Crystal	Space group	Case	Functional	Remark	Result	measured
Cu2InAlSe4	I-4	-	HSE06	-	theoretical electronic band gap 1.47 eV	-
InS (indium(II) sulfide)	P63/mmc	-	HSE06	-	theoretical direct gap E_g^dir 1.63 eV	InS (Pnnm): smallest direct gap = 2.45 eV (single crystal, 290 K, electroreflectance)
ZrSnSe4	P-3m1	-	rev-vdW-DF2	-	theoretical electronic band gap 0.20 eV	-
MgGa2SiN4(0 1 0)	Pmn21	-	r²SCAN	-	γ_surf 1.88 J/m2	-
Be2Ge2Sb3P	C2	-	r2SCAN+rVV10	-	volume 23.0 Å³/atom	-
MgTe (magnesium telluride)	F-43m	-	G0W0 from r2SCAN, with spin-orbit coupling where it matters, averaged at 300 K, over all directions	-	G₀W₀ mean hole effective mass m_h* 0.964 mₑ	-
InGa2AlO6(1 0 0)	Cm	-	r²SCAN	-	γ_surf 0.73 J/m2	-
Mn3FeGe2	Ibam	-	r2SCAN, for the best-conducting or the mean polarisation	above a zero of ε1 at 0.91 eV that is too damped to count	energy of the lowest-lying plasmon mode for the most conducting or the mean polarization 17.60 eV	-
Sr3Ga8	Immm	-	r²SCAN	-	theoretical electronic band gap 0.00 eV	-
Zr2Ni2Cu(0 1 1)	Immm	no spin	r²SCAN	-	work function 3.56 eV	-
CIPS (copper indium phosphorus sulfide)	Cc	-	r²SCAN	-	net magnetization 0.00 μ_B/atom	-
B8O	Cm	-	HSE06	-	theoretical electronic band gap 3.15 eV	-
Cu2Zn3Sb4O16	P1	-	r2SCAN+U	-	mass density 5.65 g/cc; formation energy with respect to competing phases 235 meV/atom	-
Sc3Co4P4	Immm	-	GGA-PBEsol	-	mass density 5.86 g/cc; formation energy with respect to competing phases -12 meV/atom; density of states at the Fermi energy 0.53 per eV per atom	-
Ni3(PO4)(P2O7)	P21/c	-	HSE06	-	formation energy per atom -1.94 eV per atom	-
LiVF5	C2/c	-	r²SCAN	-	theoretical electronic band gap 0.80 eV	-